formula & space group & case & experimental value & functional & remark & net magnetic moment μ [μB per atom] \\
\hline
L21 GaRu$_{2}$Mn & - & - & - & SOGGA & not the ground state & 0.54 \\
SmScGe & I4/mmm & - & saturation moment per atom = 0.06667 μB (approximate) & r2SCAN meta-GGA & - & 2.02 \\
NiK$_{2}$O$_{2}$ (110) surface & No. 139 & 5.5-Å-thick slab & - & HSE06 hybrid DFT & - & 0.40 \\
CoFe$_{4}$ (010) surface & No. 69 & 7.9-Å-thick slab & - & HSEsol & - & 2.70 \\
Bi$_{2}$Mn$_{2}$Ca (010) surface & No. 11 & 8.1-Å-thick slab & - & HSE06 hybrid DFT & not the ground state & 1.79 \\
Cu$_{4}$Co & - & slab model of the (0001) surface, thickness ≈ 10 Å, indexed as {111} in the underlying cubic cell, Ag substituted for the outermost Cu & - & r2SCAN meta-GGA & - & 0.35 \\
CoCd$_{2}$As$_{2}$O$_{8}$ & No. 2 & - & - & HSEsol & - & 0.23 \\
Au$_{3}$Mn (0001) surface & No. 194 & 11.7-Å-thick slab & - & optPBE-vdW & not the ground state & 1.12 \\